Compound	Symmetry	System	experiment	Method	Volume [A^3/atom]
CaSrNb2O6	P4/mmm	-	-	MACE-MPA-0 (machine-learned potential)	13.4
HfO2	Pa-3	-	HfO2 (P21/c): volume = 11.53 Å³/atom (diffraction)	PET-OMAD-S (machine-learned potential)	11.2
Zr2HfO6	P-3m1	pressurized to 10 GPa	-	GGA-PBE	10.7
CrF3	R-3c	-	-	GGA-PBEsol	11.5